- Al2PSb (R3m), Sn on the Sb site, 1 out of 7: GGA-PBEsol substitution energy 0.98 eV
- hexagonal sodium bismuthide(0001) (P6_3/mmc), thickness t = 9.6 Å: HSE06 hybrid DFT ionization potential (IP) 3.07 eV
- MgZnO2 (magnesium zinc oxide) (P-4m2), neutral Mg-on-Zn antisite defect, 32-atom supercell: PBEsol+D3(BJ) computed widest gap in the density of states around EF 2.068 eV, computed gap between the highest occupied and lowest unoccupied levels 2.068 eV [measured: MgZnO2 (alloy, P63mc): band gap 4.5 eV (film)]
- MoCoSi (F-43m): GGA-PBE atomic volume 14.2 Å³/atom
- ZrCuSi2 (zirconium copper silicide) (P4/nmm): GGA-PBEsol density of electronic states g(E) within roughly 0.4 eV on either side of the Fermi level 0.394 states/eV per atom
- A15 niobium stannide (Pm-3n), neutral Sn-on-Nb antisite defect, 32-atom supercell: GGA-PBEsol average outward displacement of the defect's nearest neighbors 0.051 Å, greatest distance moved by any host atom 0.106 Å
- MgV2O6 (C2/m), (010) surface, 6.9 Å film: GGA-PBEsol conduction band minimum below the vacuum level 4.87 eV
- HfZrO4 (HZO) (P2_1/c), (010) surface, thickness t = 4.8 Å: GGA-PBEsol average nearest-neighbor distance 1.959 Å, film thickness (nucleus to nucleus) 4.291 Å, minimum nearest-neighbour distance 1.939 Å
- tetragonal iron monotelluride (P4/nmm): PBE+D3(BJ) lattice constant a 3.609 Å, lattice parameter c 6.261 Å, mass density 7.472 g cm⁻³, average nearest-neighbor distance 2.560 Å, mean spacing of neighbouring layers 6.261 Å [measured: a = 3.826, c = 6.292 Å (powder XRD), density 6.8 g/cm³ (tetragonal, 298 K)]
- In2BiGaO6 (indium bismuth gallium oxide) (R3): SevenNet-0 (machine-learned potential) GH 48.84 GPa, E_VRH 130.2 GPa, single-crystal elastic constant C11 230.8 GPa, single-crystal elastic constant C12 128.4 GPa, single-crystal elastic constant C13 81.79 GPa, single-crystal elastic constant C33 159.5 GPa
- TiO2 (titania), (110) thin film, with a thickness of about 13 Å: GGA-PBE conduction band minimum below the vacuum level 5.24 eV
- ZrSnS2Te2, sheet: WC density of electronic states g(E) within roughly 0.4 eV on either side of the Fermi level 0.297 states/eV per atom